formula  space group  system  method  remark  result  experiment
RbBiGeS4  P21/c  -  MS2  -  lattice constant a 6.604 Å; lattice constant b 6.846 Å; lattice constant c 17.967 Å; cell angle β 107.67 degrees  -
α-tellurium(IV) oxide  -  -  B3LYP  -  static dielectric constant 20.8  static permittivity 23.44 (paratellurite, single crystal, 300 K)
C14 ScOs2  -  -  vdW-DF2  -  volume 17.8 Å³ per atom  -
alpha-BaZn2As2  -  on the r2SCAN structure  evGW0  -  calculated band gap 0.98 eV  BaZn2As2 (tetragonal ThCr2Si2-type (beta), I4/mmm): band gap 0.23 eV (ceramic, four-probe dc conductivity)
xenotime holmium orthophosphate  -  -  HSE  -  bulk modulus 151 GPa  bulk modulus 152 GPa (zircon, single crystal, 300 K, high-pressure single-crystal XRD)
BeI2 (beryllium diiodide)  I4_1/acd  -  MS2  -  lattice constant a 12.854 Å; lattice constant c 21.027 Å  a = 12.19, c = 21.325 Å (diffraction)
NiO  Fm-3m  -  B3LYP  -  bulk modulus 196 GPa  bulk modulus 195 GPa (bunsenite, adiabatic, compression data refitted with Birch-Murnaghan equation)
Gd(NO3)(OH)2  P2_1  -  AM05  in its own antiferromagnetic order  magnetic moment 0.00 μB per atom  -
ZrSeS  P3m1  -  LAK  -  calculated band gap 1.27 eV  ZrSeS (P-3m1): band gap 1.46 eV (single crystal, n-type, approximate)
CdSiO3  P21/c  -  r²SCAN  -  formation energy -2.37 eV per atom  formation enthalpy -1189 kJ/mol (monoclinic, 298 K)
L12 FeNi3  -  -  r2SCANh  -  formation energy -0.19 eV per atom  -
CaMn2O4 marokite  -  -  RPBE  -  volume 12.0 Å³ per atom  volume 10.82 Å³/atom (20 K, diffraction)
Cs2AgVS4  Fddd  -  DFT-LDA  -  lattice constant a 5.631 Å; lattice constant b 13.669 Å; lattice constant c 23.246 Å  a = 5.846, b = 13.943, c = 24.241 Å (on the paper's own axes)
orthorhombic palladium diselenide  -  on the r2SCAN structure  r2SCANh  -  calculated least direct gap 1.47 eV  -
L12 CrPt3  -  -  revPBE  -  volume 15.2 Å³ per atom  volume 14.52 Å³/atom (diffraction)
cadmium silicon diphosphide chalcopyrite  -  -  RPBE  -  longitudinal speed of sound 5.63 km/s; transverse speed of sound 3.18 km/s; Debye temperature 371 K  Debye temperature 282 K (chalcopyrite)